First-principles data

ordered Sr0.5Ca0.5Hf0.5Ti0.5O3 (#216) / WC (remark: doubtful: it includes the strain energy of another functional's geometry) / formation energy per atom: -3.40 eV/atom
Cu2HgO4 (#141) / SevenNet-0 (machine-learned potential) / elastic stiffness coefficient c44: 17.45 GPa / ν (Hill average): 0.360 / v_L (polycrystal): 3.083 km/s / transverse sound velocity v_t of the polycrystalline aggregate: 1.443 km/s / Debye characteristic temperature from elastic data: 207.4 K
ScCuCr2S4 (#123), at a pressure of 2.5 GPa / r2SCAN / maximum site-projected spin moment: 1.553 μ_B
Cs2CuGaCl6 (#225) / SevenNet-0 (machine-learned potential) / V/N: 26.0 A^3/atom
ordered KSn0.5Ge0.5Cl3 (#6), +0.75% equibiaxial strain in (100) / LAK / V/N: 30.1 A^3/atom
TiNiGe2 (Pmn21), -2.25% biaxial strain in the (001) plane, other dimensions held / r2SCAN / avg. NN distance r_NN: 2.421 Å / smallest first-neighbour distance of nickel: 2.372 Å / longest center-to-vertex distance in the Ni coordination polyhedron: 2.617 Å
BeSiP2 (P-6m2) / PBE (remark: doubtful: it includes the strain energy of another functional's geometry) / formation energy per atom: 0.41 eV/atom
Mn6Pt5Cu (#47), -2.4% equibiaxial strain in (010) / MACE-MPA-0 (machine-learned potential) / V/N: 14.6 A^3/atom
ordered Sn0.5Ge0.5 (#186) / PBE+D3(BJ) / theoretical band gap E_g: 0.00 eV
Ge3Si3N8 (Pm), +0.8% biaxial strain in the (001) plane / r2SCAN / longest center-to-vertex distance in the Ge coordination polyhedron: 1.852 Å / strain perpendicular to the (001) plane: -0.612 %
alpha-trisilicon tetranitride, -2.4% equibiaxial strain in (10-10) / PBE / unit cell dimension c: 5.524 Å / ρ: 3.222 g/cc / avg. NN distance r_NN: 1.720 Å / smallest first-neighbour distance of silicon: 1.708 Å / longest center-to-vertex distance in the Si coordination polyhedron: 1.749 Å / strain perpendicular to the (10-10) plane: 1.550 % [experiment: unstrained Si3N4 (α, P31c): a = 7.748, c = 5.617 Å (polycrystal, X-ray diffraction), density = 3.2 g/cm³ (300 K)]
Sb2S3 (diantimony trisulfide) (#166), -1.2% equibiaxial strain in (0001) / r2SCAN+D3(BJ) / V/N: 23.9 A^3/atom [experiment: unstrained Sb2S3 (Pnma): volume = 24.22 Å³/atom (128 K, diffraction)]
K5Sr2As3 (I4/mmm) / PBE / V/N: 36.9 A^3/atom
ordered Zr0.5Ti0.5Si (#65) / r2SCAN / lattice parameter along the a axis: 3.770 Å / cell length b: 4.548 Å / unit cell dimension c: 7.609 Å / ρ: 4.971 g/cc / avg. NN distance r_NN: 2.638 Å
HfSiC2 (#156), fixed TiSiC2 cell / rSCAN / directionally averaged hole effective mass (harmonic mean): 2.490 m₀
ordered Ta0.5Nb0.5P (#44), -0.5% equibiaxial strain in (010) / LDA / E_strain: 0.930 meV/atom / mean in-plane stress (negative in compression): -1.807 GPa
ordered InSbS1.5Te1.5 (#8) / PBE+D3(BJ) / ρ: 5.848 g/cc / avg. NN distance r_NN: 2.711 Å / lattice parameter along the a axis: 19.50 Å / cell length b: 4.062 Å / unit cell dimension c: 6.917 Å / lattice angle β of the conventional cell: 99.28 °
Cr5B2Si (#140) / MS2 (remark: doubtful: it includes the strain energy of another functional's geometry) / formation energy per atom: -0.20 eV/atom
InCo (#221) / SCAN / electronic DOS in a window of about ±0.2 eV centered on the Fermi energy: 0.566 states/eV per atom / ⟨v_F⟩: 5.659 10⁵ m/s / spin polarization near the Fermi level: -30.67 % / maximum site-projected spin moment: 0.978 μ_B
WO2Br2 (tungsten(VI) dioxydibromide) (#51), +0.5% [100] uniaxial strain / rev-vdW-DF2 / longest center-to-vertex distance in the O coordination polyhedron: 1.906 Å / average strain perpendicular to the loading direction: -0.100 %
YbNiSb half-Heusler, +1.2% equibiaxial strain in (001) / PBEsol / electronic DOS in a window of about ±0.2 eV centered on the Fermi energy: 1.005 states/eV per atom / ⟨v_F⟩: 3.096 10⁵ m/s / E_strain: 3.376 meV/atom / mean in-plane stress (negative in compression): 2.183 GPa
TaNbSe8 (P422), +2.4% biaxial strain in the (001) plane, other dimensions held / PET-OMAD-S (machine-learned potential) / E_strain: 9.174 meV/atom / mean in-plane stress (negative in compression): 2.618 GPa
Ba2BiNbO6 (#123) / PBE / ρ: 6.868 g/cc / avg. NN distance r_NN: 2.271 Å / lattice parameter along the a axis: 4.333 Å / unit cell dimension c: 8.660 Å / mean distance between the barium site and the 12 closest atoms: 3.066 Å
MoTe2, sheet, +0.5% biaxial strain in its plane / Stillinger-Weber (force field) / lowest zone-centre optic mode frequency (negative when imaginary): 116.8 cm^-1
ordered Cs0.5Rb1.5Se3 (#8) / LDA / theoretical band gap E_g: 0.59 eV
L10 CoNi (P4/mmm), at 15 GPa / vdW-DF-cx / electronic DOS in a window of about ±0.2 eV centered on the Fermi energy: 1.070 states/eV per atom / ⟨v_F⟩: 3.465 10⁵ m/s / spin polarization near the Fermi level: -71.36 % / maximum site-projected spin moment: 1.549 μ_B [experiment: CoNi (alloy, Fm-3m) at ambient pressure: ordered moment = 1.8 μB (for Co, neutron diffuse scattering)]
HfPd3 (#166), fixed HfNi3 cell / r2SCAN / avg. NN distance r_NN: 2.591 Å / mean distance between the palladium site and the 12 closest atoms: 2.609 Å
SrAl2ZrO6 (#155) / PBEsol / V/N: 10.2 A^3/atom
TaTiN2 (#25) / MACE-MPA-0 (machine-learned potential) / energy relative to the Imm2 ordering with 62% unlike pairs: 11.54 meV/atom
Fe2CoPd (#123), +1.6% [100] uniaxial strain / AM05 / magnetic moment: 1.93 Bohr magnetons per atom
Zr6TiTe2 (#189), fixed Zr6NiTe2 cell / LDA / theoretical band gap E_g: 0.00 eV
YScN2 (#123) / PBE / elastic stiffness coefficient c44: 138.7 GPa / ν (Hill average): 0.195 / v_L (polycrystal): 8.317 km/s / transverse sound velocity v_t of the polycrystalline aggregate: 5.118 km/s / Debye characteristic temperature from elastic data: 710.7 K